Simulation summary

ordered Ge0.5Sn0.5O2 [Cmmm] | DFT (PBEsol) | bulk modulus 210 GPa
ordered AlAs0.2Sb0.8 [R3m] | AM05 | mean electron effective mass 0.12 electron masses
CdSiN2 [I-42d], at 6 GPa | DFT (PBEsol) | lowest optical phonon at the zone centre (negative if imaginary) 128.6 cm⁻¹ | mean lattice thermal conductivity at 300 K 29.81 W/(m K) | lattice thermal conductivity across the c axis at 300 K 31.15 W/(m K) | lattice thermal conductivity along the c axis at 300 K 27.14 W/(m K) | mean lattice thermal conductivity at 300 K with a single isotope of each element 31.96 W/(m K)
rubidium hydride [R3m] | TPSS | volume 27.2 Å³ per atom [observed: RbH (Fm-3m): volume 27.35 Å³/atom (298 K, diffraction)]
AlTaTi2 [Fm-3m] | MACE-MPA-0 (machine-learned potential) | lowest optical phonon at the zone centre (negative if imaginary) 161.4 cm⁻¹
ZrSi2C3 [Imm2] | TASK | calculated smallest direct gap 0.801 eV
In2ScKI5Cl [P1] | DFT (PBEsol) (remark: doubtful) | mean electron effective mass 2.74 electron masses
VHf3C2Si2 [P3m1] | DFT (PBEsol) | formation energy -0.75 eV per atom
HfVSe3Te [P3m1] | HSE06+D3(BJ) | largest spin moment on one atom 1.502 μB
Te4Sb3AsBr4 [Cm] | DFT-LDA | hole mass (harmonic mean over directions) 0.613 m_e
ordered Ba0.5Sr0.5LuSe3 [Cm], constrained to the BaSrSc2Se6 lattice | DFT (PBEsol) | lowest optical phonon at the zone centre (negative if imaginary) 48.88 cm⁻¹ | mean electronic relative permittivity 7.702 | long-wavelength refractive index (mean over directions) 2.775
ZnHg3Se4 [Amm2] | r²SCANh (remark: doubtful: it includes the strain energy of another functional's geometry) | energy of mixing from HgSe and ZnSe in the P42/mnm structure 21.16 meV/atom
ordered Cd0.8Hg0.2Se0.4Te0.6 [R3m] | r2SCAN meta-GGA | density 6.049 g/cm³ | mean distance to the nearest neighbour 2.734 Å | lattice constant a 4.524 Å | lattice constant c 55.33 Å | mean distance from the Hg site to its 4 nearest neighbours 2.776 Å
MoTi8 [I4/mmm] | DFT (PBEsol) (remark: without LO-TO splitting) | highest zone-center phonon frequency 242 cm⁻¹
Zr2PbCaO6 [Imm2] | MS-B86bl | hole mass (harmonic mean over directions) 1.884 m_e
WTa2N3 [Cm] | r2SCAN meta-GGA | volume 10.6 Å³ per atom